Simulation summary

| Crystal | Space group | System | observed | Functional | Result |
|---|---|---|---|---|---|
| barium zinc oxide (Ba5Zn3O) | #123 | - | - | HSE06 | calculated electronic band gap 0.00 eV |
| ordered Hf0.5Ti0.5O2 | #29 | - | Hf0.5Ti0.5O2 (columbite-type (alpha-PbO2), disordered cations, Pbcn): bulk modulus = 147 GPa (ceramic, 300 K, high-pressure x-ray diffraction) | r²SCAN | bulk modulus K 154 GPa |
| CuNiFeBaGe2 | #187 | - | - | r²SCAN | largest atomic magnetic moment 3.08 μB; spontaneous magnetization 0.00 T; magnitude of the spin polarization at the Fermi level 0.00 %; energy by which FM order is favored over the best competing order -41 meV per magnetic atom |
| ordered In0.75Ga0.25N | #31 | (110) surface plane | - | r²SCAN | specific surface energy 1.59 J/m² |
| TiSi5O12 | #3 | H_i defect | - | r²SCAN, against HSE06's band edges | donor ionization energy ΔE_D from the conduction band edge 1.73 eV; ionisation energy of the defect's deepest level with respect to the closer band edge 1.73 eV; acceptor level above the VBM 4.98 eV; H⁺ interstitial formation energy at the top of the valence band (chemical potential from H2 gas) -2.27 eV |
| zinc scandium nitride (ZnSc11N12) | #65 | - | - | GGA-PBEsol | V/N 11.1 Å³ per atom |
| CsCl-type osmium monosilicide | - | - | density = 13.98 g/cm³ (CsCl type) | r²SCAN | ρ_calc 14.33 g/cm³; decomposition energy (negative if stable) 27 meV atom⁻¹; crystal binding energy relative to isolated atoms 6.74 eV per atom; Fermi-level density of states 0.13 per eV per atom |
| FeNi2Rh | P4/mmm | interstitial H | - | r²SCAN | H–host binding energy for a single guest atom 0.06 eV; volume occupied by a single inserted H atom 2.4 Å3; change in total magnetization of the cell upon insertion of one H atom 0.29 μB; net magnetic moment reduction caused by one added H atom -0.29 μB |
| AlMo(PO4)3 | R-3 | - | - | HSE06 | calculated electronic band gap 2.86 eV |
| intermetallic Ti7Rh10Ga3 | #123 | - | - | r²SCAN | formation energy per atom -0.89 eV per atom |
| iridium copper boride (Ir2CuB) | #187 | - | - | r²SCAN | formation energy per atom -0.14 eV per atom |
| Ti7SnO16 | P21/m | - | - | HSE06 | calculated electronic band gap 3.82 eV |